First-principles data

* MnOZr3 (Pm-3m), -2% uniaxial strain along [110]: r²SCAN+rVV10 atomic volume 17.3 Å3/atom
* LaO6PbSb (P312), +2% biaxial strain in the (11-20) plane: SCAN computed band gap 2.47 eV
* InAlPSb (R3m): r²SCAN0 computed minimum direct energy gap 1.166 eV
* Ge2Ru (I4/mcm): r²SCAN+SOC computed band gap 0.00 eV
* Ag2LiAsTe4 (I-4): r2SCAN meta-GGA crystal density 5.409 g/cm^3, average distance from each atom to its closest neighbor 2.669 Å, unit-cell parameter a 6.352 Å, c lattice constant 12.29 Å, average distance from Te to its 4 nearest neighbors 2.723 Å
* HfO4Si (I41/amd), +2% biaxial strain in the (100) plane, other dimensions held: GGA-PBEsol total energy per atom referenced to zero strain 15.40 meV atom⁻¹, mean in-plane stress (negative in compression) 10.91 GPa
* Ag2Ti (P6/mmm): r2SCAN meta-GGA stiffness matrix element C13 54.71 GPa, stiffness matrix element C33 260.1 GPa, stiffness matrix element C44 19.75 GPa, Poisson's ratio from the Hill-averaged bulk and shear moduli 0.354, polycrystalline longitudinal sound velocity 4.502 km s⁻¹, transverse elastic wave velocity in the polycrystal 2.142 km s⁻¹
* BiCs2ScTe4 (P2/m): GGA-PBEsol electron effective mass 0.63 mₑ
* LaNbO4 (I41/amd): r2SCAN meta-GGA atomic volume 16.5 Å3/atom [lab value: LaNbO4 (C2/c): volume 13.85 Å³/atom (diffraction)]
* AuV (P4/mmm): DFT-LDA density of states N(E) averaged over approximately EF ± 0.4 eV 1.240 states/eV per atom
* Mn2Nb3Pd (P4/mmm): GGA-PBEsol atomic volume 14.7 Å3/atom
* PdPtRhSc (Pmmm): HSE06 hybrid DFT bulk elastic modulus 192 GPa
* AgGaSeTe (Cc): MACE-MPA-0 (machine-learned potential) lowest zone-center optical phonon frequency (negative if imaginary) 30.13 cm-1
* Ta3Ru2In3 (P-62m): r²SCAN+D3(BJ)+SOC density of states N(E) averaged over approximately EF ± 0.2 eV 0.396 states/eV per atom
* MgHfO3 (R-3): WC atomic volume 11.5 Å3/atom
* LiTe2Y (I41/amd): PBEsol on HSE06 bands+SOC electron mobility (directional average, 300 K) 78.67 cm² V⁻¹ s⁻¹, electron mobility perpendicular to the c axis at 300 K 101.9 cm² V⁻¹ s⁻¹, mobility of electrons parallel to the c axis at T = 300 K 32.16 cm² V⁻¹ s⁻¹, hole mobility μh at 300 K (averaged over directions) 90.93 cm² V⁻¹ s⁻¹, in-plane (ab) hole mobility at 300 K 85.11 cm² V⁻¹ s⁻¹, hole mobility parallel to c at T = 300 K 102.6 cm² V⁻¹ s⁻¹
* Ba4Br4IP (Cm): DFT-LDA electron effective mass 0.45 mₑ
* Al2Co3Nb (P4/mmm): DFT-LDA bulk elastic modulus 220 GPa
* Al2GeO8Sc2 (C2/m): DFT-LDA (remark: doubtful: it includes the strain energy of another functional's geometry) E_f -3.22 eV/atom
* NiAs-type NiTe (P63/mmc): PET-OMAD-S (machine-learned potential) Hill-averaged shear modulus GH 36.38 GPa, Young's modulus (Voigt–Reuss–Hill average) 98.09 GPa, stiffness matrix element C11 161.5 GPa, stiffness matrix element C12 85.52 GPa, stiffness matrix element C13 82.50 GPa, stiffness matrix element C33 146.1 GPa
* InGa3AlN5 (R3m), -1.6% biaxial strain in the (0001) plane: HSE06 hybrid DFT (remark: without LO-TO splitting) highest phonon wavenumber at q = 0 (without LO–TO splitting) 810 cm-1
* HfAgGa2 (P4/mmm), on the lattice of NbAgGa2: r2SCAN meta-GGA e-ph resistivity at 300 K (I ∥ ab) 15.25 uOhm cm, phonon-limited resistivity along the c axis at 300 K 9.210 uOhm cm, EPC constant λ 0.319, average distance an electron travels between collisions at 300 K 12.08 nm
* S5Se3V4 (Cm): r²SCAN+D3(BJ) atomic volume 18.9 Å3/atom
* RuTaW2 (Pm): r2SCAN meta-GGA atomic volume 15.8 Å3/atom